| compound | space group | system | functional | average volume per atom [Å^3/atom] | experiment |
|---|---|---|---|---|---|
| Li2SrIr2O7 | I4/mmm | - | DFT-r2SCAN | 11.2 | - |
| manganese tribromide | C2/m | - | DFT-r2SCAN | 29.4 | - |
| RbIF₄ | I4/mcm | - | r2SCAN+rVV10 | 20.3 | - |
| LaPtAlO | P4/nmm | - | DFT-PBE | 19.5 | - |
| FrAtBr | P4mm | - | DFT-r2SCAN | 57.9 | - |
| FeCl2·2H2O | Cm | - | r2SCAN+U+rVV10 | 13.3 | FeH4Cl2O2 (C2/m): volume 12.06 Å³/atom (diffraction) |
| NaZnP | P4/nmm | - | DFT-HSE06 | 18.9 | - |
| α-mercuric chromate | - | - | r2SCAN+rVV10 | 13.8 | - |
| AgV₂S₄ | C2/m | - | DFT-r2SCAN | 20.0 | - |
| Li₃Mn₇Cu₃P₇ | Cm | - | DFT-r2SCAN | 15.8 | - |
| ferroelectric barium aluminate | - | - | DFT-HSE06 | 14.9 | volume 14.95 Å³/atom (diffraction) |
| CuBe₂AlSe₄ | I4̄ | - | DFT-r2SCAN | 19.3 | - |
| samarium monosulfide | Fm3̄m | spin-restricted | DFT-PBE | 22.7 | SmS (Fm-3m): volume 23.15 Å³/atom (diffraction) |
| Mn₈CoGa | Pmn2₁ | - | DFT-r2SCAN | 14.1 | - |
| C₂H₅SBr | P2₁ | - | r2SCAN+D4 | 12.5 | - |
| Tl₃InCl₆ | P1̄ | - | HSEsol | 29.0 | - |
| NaMn₂O₄ | Pmma | - | r2SCAN+U | 11.7 | - |
| TaAl₂ | P6₃/mmc | - | DFT-r2SCAN | 15.5 | - |
| Ca2V3S5 | P42/m | - | DFT-r2SCAN | 18.7 | - |
| layered LiVO₂ | R3̄m | - | r2SCAN+U | 8.9 | - |
| Y₂FeCrO₆ | P2₁/c | - | r2SCAN+U | 11.1 | - |
| CsCoO₃ | P6₃/mmc | - | DFT-r2SCAN | 16.4 | - |
| BaAgMnV₂O₈ | Cm | - | r2SCAN+U | 14.6 | - |
| LuCu3Se3 | P-31m | - | DFT-r2SCAN | 19.2 | - |